DFT results

As measured, CaMgSi2O6 (C2/c) has a shear modulus of 64.9 GPa (diopside, single crystal, 298 K, isotropic aggregate value), a Young's modulus of 165 GPa (diopside, polycrystal, quasi-isotropic average) and a Poisson's ratio of 0.26 (diopside). According to vdW-DF2, calcium magnesium metasilicate diopside has a G (polycrystalline average) of 65.7 GPa, a polycrystalline elastic modulus E of 163 GPa, an isotropic Poisson's ratio of 0.237, an elastic stiffness coefficient c11 of 195 GPa, an elastic stiffness coefficient c12 of 65.0 GPa and an elastic stiffness coefficient c13 of 50.3 GPa.
In experiments on Cs2Cd3Te4 (Ibam), the band gap is 2.45 eV (single crystal, direct, undoped). At the GLLB-SC level, Cs2Cd3Te4 (Ibam, #72) (r2SCAN+rVV10 optimized structure) shows a calculated Eg^dir of 3.09 eV.
In the lab, Ir (Fm-3m) shows a C44 of 270 GPa (0 K). At the MS2 level, fcc iridium (Fm-3m, #225) shows an elastic stiffness coefficient c33 of 669 GPa, an elastic stiffness coefficient c44 of 294 GPa and an elastic stiffness coefficient c66 of 294 GPa.
As measured, LiGaSe2 (Pna21) has a band gap of 3.13 eV (295 K, optical transmittance). According to rev-vdW-DF2, LGSe (LiGaSe2) (Pna2_1, #33) has a calculated Eg^dir of 2.00 eV.